Computed values

Q: What does optB88-vdW give for the (100) La2Ni2Ga surface [Cmmm] (5.9 Å film)?
A: The E_vac − E_F is 2.88 eV.

Q: What does r2SCAN+rVV10 give for a nanosheet of HfCrS2Te2 [P2/m] (1 layer)?
A: The E_vac − E_F is 5.61 eV.

Q: What does BEEF-vdW give for the (110) V2FeGa surface [Ama2] (9.3 Å film)?
A: The E_vac − E_F is 4.49 eV.

Task: estimate the MS-B86bl result for the (110) AuIn8 surface [I4/mmm] (13.9 Å film).
Answer: E_vac − E_F 4.00 eV

Task: estimate the r²SCAN result for the (110) Ta4Ru surface [I4/m] (5.1 Å film).
Answer: E_vac − E_F 4.13 eV

Task: estimate the optB88-vdW result for the (11-20) VCoSi surface [P6_3mc] (5.8 Å film).
Answer: E_vac − E_F 4.76 eV

Task: estimate the rev-vdW-DF2 result for the (010) La2PtSn2 surface [C2/m] (4.6 Å film).
Answer: E_vac − E_F 3.08 eV

Task: estimate the PBEsol result for the (001) surface of Au5Ag2 [C2/c] (14.9 Å film).
Answer: E_vac − E_F 4.81 eV

In experiments on TaSe2 (P63/mmc), the work function is 5.5 eV (film, 4 layers, in-situ ultraviolet photoemission).
Task: estimate the rVV10 result for a nanosheet of TaSe2 [R-3m] (4 layers).
Answer: E_vac − E_F 4.84 eV

Q: What does HSE06 give for the (110) Y2ZnIn surface [Fm-3m] (10.3 Å film)?
A: The E_vac − E_F is 3.72 eV.

Q: What does HSE06 give for a (001)-oriented slab of TaPt2 (about 10 Å thick, with Ag for the outermost Pt)?
A: The E_vac − E_F is 4.94 eV.

Q: What does HISS give for the (110) MgScZnIn surface [F-43m] (12.0 Å film)?
A: The E_vac − E_F is 4.25 eV.